Computed values

Calculations on rhombohedral tantalum monoxide (TaO) (R3̄m, No. 166) with GGA-PBEsol yield a wavenumber of the lowest-lying optical phonon at the Brillouin zone centre (negative if imaginary) of 170.9 1/cm.

Calculations on Cs3H2F (Immm) with GGA-PBEsol (remark: without LO-TO splitting) yield a highest optical phonon frequency at Γ of 614 1/cm.

Calculations on monoclinic As₄Se₃Te₃ (Cm, No. 8) (-3% biaxial strain parallel to (100), zero out-of-plane strain) with r2SCAN+D3(BJ) (remark: without LO-TO splitting) yield a highest optical phonon frequency at Γ of 245 1/cm.

Calculations on Mg2Cd2STe3 (Pmm2) with r²SCAN yield an atomic volume of 31.5 A^3/atom.

Calculations on brookite (titanium dioxide) (+4.5% [100]/[001] shear strain) with r²SCAN yield a wavenumber of the lowest-lying optical phonon at the Brillouin zone centre (negative if imaginary) of 111.8 1/cm.

Calculations on LaSc2F3At6 (Cm) with r2SCAN+D3(BJ) yield a hole effective mass (harmonic mean over directions) of 0.459 m_0.

Calculations on L12 CrNi₃ with PBEsol+DMFT yield a largest local d moment surviving at long times in the paramagnet of 2.752 μB and a max. d-shell μ_inst of 3.233 μB.

Calculations on cubic Tl₃VSe₄ (I4̄3m, No. 217) ((111) biaxial strain, ε = +3%) with GGA-PBEsol yield a wavenumber of the lowest-lying optical phonon at the Brillouin zone centre (negative if imaginary) of 29.61 1/cm, a mean electronic dielectric constant ε∞ of 9.813 and a long-wavelength index of refraction (isotropic average) of 3.133.

Calculations on LiCdPTe4 (I-4) (-2.4% uniaxial strain along [110], other dimensions held) with GGA-PBEsol yield a computed minimum direct energy gap of 0.933 eV.

With r²SCAN, we obtain for MgLa2 (I4/mmm) a N(E) within ~0.2 eV of EF of 1.131 states/eV per atom, a Fermi-surface average of vF of 3.429 10⁵ m/s, an unscreened plasma energy averaged over polarisation directions of 4.068 eV, an unscreened plasma energy in the basal plane of 4.444 eV, a Drude plasma energy ħω_p along the c axis of 3.186 eV and a mean ρ0 × λ over crystal directions of 12.52 10⁻¹⁶ Ω m².

With LDA, we obtain for tetragonal FeCoS₂ (P4̄m2, No. 115) a wavenumber of the lowest-lying optical phonon at the Brillouin zone centre (negative if imaginary) of 244.8 1/cm.

Calculations on tetragonal Nb₂IrCu (P4/mmm, No. 123) with WC yield an atomic volume of 15.2 A^3/atom.

With M06-SX, we obtain for orthorhombic MgPb₂Sn₂S₅ (Imm2, No. 44) (same cell size and shape as MgPb₂Sn₂Se₅) (remark: doubtful: the cells may differ in a second way, such as a distortion that only some of them made, so their differences needn't come from the stated change) a computed minimum direct energy gap of 1.345 eV.

Calculations on A15 V₃Au with LDA yield a N(E) within ~0.4 eV of EF of 1.367 states/eV per atom.

With HISS, we obtain for α-yttrium dicarbide ((001) biaxial strain, ε = -1%) a wavenumber of the lowest-lying optical phonon at the Brillouin zone centre (negative if imaginary) of 355.8 1/cm.

With r²SCAN, we obtain for tetragonal Rb₄SSe (P4/mmm, No. 123) a computed minimum direct energy gap of 2.265 eV.

With HSE06, we obtain for hexagonal Sc₆Se₅S (P6̄2m, No. 189) a formation energy from the elements of -1.80 eV/atom.

With MS1, we obtain for trigonal Hf₃SSe₅ (P31m, No. 157) (remark: doubtful: it includes the strain energy of another functional's geometry) a formation energy from the elements of -1.41 eV/atom.

With GGA-PBEsol, we obtain for Cr3Si-type trimolybdenum silicide a polycrystalline longitudinal sound velocity of 7.102 km s⁻¹, a shear sound speed (polycrystalline) of 3.949 km s⁻¹ and a θD^el of 538.5 K. Experimentally, Mo3Si (Pm-3n) has a Debye temperature of 560 K (polycrystal, calorimetric, low-temperature specific heat).

Calculations on tetragonal AuIn₃P₂Te₂ (P4̄m2, No. 115) with r²SCAN yield a computed Eg of 0.00 eV.

Calculations on Nb2Ti3Ir (R-3m) (on the lattice of Zr2Ti3Ir) with SevenNet-0 (machine-learned potential) (remark: without LO-TO splitting) yield a highest optical phonon frequency at Γ of 252 1/cm.

With HISS, we obtain for tetragonal MgCu₂SnTe₄ (I4̄, No. 82) a computed minimum direct energy gap of 1.067 eV.

Calculations on Mg2La2Pd (I4/mmm) (-1.5% biaxial strain in the (001) plane) with HSE06 yield a N(E) within ~0.2 eV of EF of 0.700 states/eV per atom and an average in-plane normal stress (+ tensile, − compressive) of -1.003 GPa.

Calculations on CaLa2ZrO6 (R3) with GGA-PBEsol yield a Voigt–Reuss–Hill shear modulus of 55.33 GPa, an aggregate Young's modulus Y (VRH) of 142.6 GPa, an elastic stiffness constant C11 of 236.0 GPa, an elastic stiffness constant C12 of 118.2 GPa and an elastic stiffness constant C13 of 64.49 GPa.

Calculations on CaPd3B (P4mm) with HSE12s (remark: without LO-TO splitting) yield a highest optical phonon frequency at Γ of 463 1/cm.

Calculations on hexagonal Ag₃AlB₈ (P6/mmm, No. 191) with r²SCAN yield a D_calc of 6.012 g cm⁻³, a nearest-neighbor distance averaged over all atoms of 2.025 Å, an a of 3.018 Å, a c-axis lattice parameter of 15.31 Å and an average of the 12 shortest interatomic distances from the Ag site of 2.683 Å.

Calculations on trigonal SrPbSO₆ (P312, No. 149) with HISS+SOC yield an effective mass of electrons of 0.50 m_0.

With HISS, we obtain for trigonal BaLaNi₂As₂ (P3̄m1, No. 164) a N(E) within ~0.2 eV of EF of 0.238 states/eV per atom.

With PBEsol+D3(BJ), we obtain for trigonal CsLi₅Bi₂ (P3m1, No. 156) an atomic volume of 25.8 A^3/atom.

With r²SCAN, we obtain for kesterite Cu₂ZnGeTe₄ (uniaxially strained by +1% along [100]) an E_strained − E_unstrained of 0.413 meV/atom and an applied uniaxial stress (σ > 0 for tension) of 0.486 GPa.

Calculations on tetragonal Si₃C (P4̄m2, No. 115) with GGA-PBEsol yield an a of 3.409 Å, a c-axis lattice parameter of 5.008 Å, a D_calc of 2.747 g cm⁻³, a nearest-neighbor distance averaged over all atoms of 2.050 Å, a shortest Si–X distance (X in the first shell) of 1.976 Å and a d_max from Si to its first coordination shell of 2.274 Å.

Calculations on CsBeBr2Cl (Cmc21) with HSE06 (remark: doubtful: it includes the strain energy of another functional's geometry) yield a formation energy referenced to the Cmc21 phases of CsBeCl₃ and CsBeBr₃ of 0.429 meV/atom.